Computed values

We ran DFT (PBEsol) on GaAlAs2 (space group No. 119) and found that its lattice constant a is 8.052 Å and its lattice constant c is 11.35 Å. When GaInN2 (space group No. 8) is calculated with DFT (PBE), the lattice constant a is 12.48 Å, the lattice constant b is 3.388 Å, the lattice constant c is 5.909 Å, the density is 6.389 g/cm³, the mean distance to the nearest neighbour is 2.023 Å and the β of the conventional cell is 117.8 °. When Cl substituting for I in Ta2Se8I (space group I422) (1 in 4) is calculated with DFT (PBEsol), the lattice constant a is 9.364 Å, the lattice constant c is 12.75 Å, the mean distance from the doped site to its 4 nearest neighbours is 3.078 Å and the change in volume per atom is -1.135 %. We ran DFT (PBEsol) on Al3GaZn2O8 (space group No. 166) and found that its lattice constant a is 5.751 Å and its lattice constant c is 14.24 Å. We ran DFT (PBEsol) on a Pb-on-Ag substitution in AlAgCo (space group No. 156) (site fraction 1/9) and found that its lattice constant a is 2.791 Å, its lattice constant c is 6.347 Å, its mean distance from the doped site to its 12 nearest neighbours is 2.914 Å and its change in volume per atom is 3.109 %. We ran r2SCAN+rVV10 on a Sn-on-Sb substitution (site 2 of 2) in GeSb2Te4 (GST124) (space group No. 160) (site fraction 1/8) and found that its lattice constant a is 4.234 Å, its lattice constant c is 41.84 Å, its mean distance from the doped site to its 6 nearest neighbours is 3.091 Å and its change in volume per atom is -1.032 %. We ran DFT (r2SCAN) on GaInCu2O4 (space group No. 51) and found that its lattice constant a is 11.48 Å, its lattice constant b is 3.129 Å and its lattice constant c is 5.465 Å. We ran DFT (PBE) on an As-on-Sn substitution (next to 4 Hf, 4 Ni and 2 Ti) in Sn2Ni2TiHf (space group No. 31) (site fraction 1/8) and found that its lattice constant a is 4.247 Å, its lattice constant b is 8.492 Å, its lattice constant c is 6.014 Å, its mean distance from the doped site to its 10 nearest neighbours is 2.804 Å and its change in volume per atom is -1.644 %. When Pb substituting for In (site 3 of 3) in In3Al3P5As (space group P3m1) (1 in 12) is calculated with DFT (PBEsol), the lattice constant a is 4.024 Å, the lattice constant c is 20.02 Å, the mean distance from the doped site to its 4 nearest neighbours is 2.688 Å and the change in volume per atom is 0.676 %. We ran PBE+D3(BJ) on a Br-on-Se substitution (site 4 of 4) in Pt3S2Se4 (space group No. 156) (x_Br = 25%) and found that its lattice constant a is 3.705 Å, its lattice constant c is 14.90 Å, its mean distance from the doped site to its 3 nearest neighbours is 2.674 Å and its change in volume per atom is 4.284 %. When AlGaInN3 (space group No. 156) is calculated with DFT (PBE), the lattice constant a is 3.301 Å and the lattice constant c is 16.22 Å. We ran DFT (PBE) on MnNiO2 (space group P4/mmm) (remark: not the ground state) and found that its lattice constant a is 3.079 Å, its lattice constant c is 4.220 Å, its density is 6.047 g/cm³, its mean distance to the nearest neighbour is 2.110 Å and its shortest distance between two atoms is 2.110 Å. We ran DFT (r2SCAN) on a Ba-on-K substitution in bütschliite CaK2C2O6 (site fraction 1/8) and found that its lattice constant a is 5.386 Å and its mean distance from the doped site to its 9 nearest neighbours is 2.808 Å. When Cd2Ni3Co3N2 (space group No. 47) is calculated with DFT (PBEsol), the lattice constant a is 3.731 Å, the lattice constant b is 3.790 Å and the lattice constant c is 7.700 Å. When CrTi3CN3 (space group No. 8) is calculated with DFT (PBEsol), the lattice constant a is 9.773 Å, the lattice constant b is 2.981 Å, the lattice constant c is 5.116 Å, the density is 5.649 g/cm³, the mean distance to the nearest neighbour is 2.052 Å and the β of the conventional cell is 100.1 °. We ran DFT (PBE) on a Fe-on-Mg substitution in periclase (magnesia) (site fraction 1/27) and found that its lattice constant a is 4.251 Å, its mean distance from the doped site to its 6 nearest neighbours is 2.162 Å and its change in volume per atom is 0.301 %. When an As-on-Te substitution (6-fold site) in a sheet of GeSc2Te4 (site fraction 1/16) is calculated with DFT (PBEsol), the lattice constant a is 4.060 Å, the height between the outermost atoms is 10.37 Å, the mean distance from the doped site to its 6 nearest neighbours is 2.792 Å and the change in area per atom is -2.397 %. When CaCu5-type SrCu5 (space group P6/mmm) is calculated with DFT (PBEsol), the lattice constant a is 5.182 Å, the lattice constant c is 3.952 Å, the density is 7.324 g/cm³, the mean distance to the nearest neighbour is 2.564 Å and the mean distance from Cu to its 6 nearest neighbours is 2.501 Å. Experimentally, it has a = 5.261, c = 4.058 Å (diffraction). We ran DFT (r2SCAN) on a Ti-on-In substitution (site 2 of 5) in GaIn5N6 (space group No. 156) (site fraction 1/15) and found that its lattice constant a is 3.479 Å, its lattice constant c is 16.96 Å, its mean distance from the doped site to its 4 nearest neighbours is 1.949 Å and its change in volume per atom is -0.847 %. When a P-on-Te substitution (next to 3 Cd and 1 Hg) in Hg2Cd3Se2Te3 (space group No. 160) (x_P = 11.1%) is calculated with DFT (r2SCAN), the lattice constant a is 4.489 Å, the lattice constant c is 55.12 Å, the mean distance from the doped site to its 4 nearest neighbours is 2.488 Å and the change in volume per atom is -2.545 %. When LiBSiO4 (space group No. 82) is calculated with DFT (r2SCAN), the lattice constant a is 4.391 Å and the lattice constant c is 6.829 Å. In experiments on it, a = 4.379, c = 6.778 Å (single crystal, single-crystal diffraction). We ran DFT (PBE) on Al3Ga2YN6 (space group No. 8) and found that its lattice constant a is 11.84 Å, its lattice constant b is 3.261 Å and its lattice constant c is 7.766 Å. We ran DFT (r2SCAN) on ZnMgO2 (space group No. 12) and found that its lattice constant a is 15.57 Å, its lattice constant b is 2.998 Å and its lattice constant c is 5.183 Å. When a Ti-on-Ga substitution in AlGaIn2Sb4 (space group No. 115) (site fraction 1/4) is calculated with DFT (PBEsol), the lattice constant a is 4.495 Å, the lattice constant c is 12.62 Å, the mean distance from the doped site to its 4 nearest neighbours is 2.691 Å and the change in volume per atom is 0.611 %. When AlGaAsSb (space group No. 156) is calculated with DFT (PBE), the lattice constant a is 4.231 Å, the lattice constant c is 6.962 Å, the density is 4.513 g/cm³, the mean distance to the nearest neighbour is 2.549 Å and the shortest distance between two atoms is 2.497 Å. We ran DFT (PBE) on Ni substituting for Pt in HfPtSi (space group Pnma) (1 in 8) and found that its lattice constant a is 6.575 Å, its lattice constant b is 3.888 Å, its lattice constant c is 7.535 Å, its mean distance from the doped site to its 4 nearest neighbours is 2.426 Å and its change in volume per atom is -1.106 %. When S substituting for N (site 1 of 2) in gamma-Nb4N3 (space group I4/mmm) (1 in 15) is calculated with DFT (PBE), the lattice constant a is 4.442 Å, the lattice constant c is 8.745 Å, the mean distance from the doped site to its 6 nearest neighbours is 2.408 Å and the change in volume per atom is 3.022 %. When a Ga-on-Si substitution in CsCl-type ruthenium monosilicide (site fraction 1/16) is calculated with DFT (PBE), the lattice constant a is 2.939 Å, the mean distance from the doped site to its 8 nearest neighbours is 2.588 Å and the change in volume per atom is 0.343 %. We ran DFT (r2SCAN) on NbAg3Se4 (space group No. 215) and found that its lattice constant a is 6.197 Å. We ran DFT (PBEsol) on a Fe-on-Zn substitution in ZnO (zinc(II) oxide) (space group No. 139) (6.25% Fe doping, -0.8% biaxial strain in the (001) plane) and found that its lattice constant a is 2.998 Å, its lattice constant c is 4.328 Å, its mean distance from the doped site to its 6 nearest neighbours is 2.115 Å and its change in volume per atom is 0.294 %. We ran DFT (PBEsol) on SnHfO4 (space group No. 65) and found that its lattice constant a is 6.785 Å, its lattice constant b is 6.835 Å, its lattice constant c is 3.199 Å, its density is 8.085 g/cm³, its mean distance to the nearest neighbour is 2.072 Å and its shortest distance between two atoms is 2.066 Å. We ran DFT (r2SCAN) on Si2GeSn (space group No. 156) and found that its lattice constant a is 4.072 Å, its lattice constant c is 6.745 Å, its density is 4.243 g/cm³, its mean distance to the nearest neighbour is 2.461 Å and its shortest distance between two atoms other than H is 2.417 Å.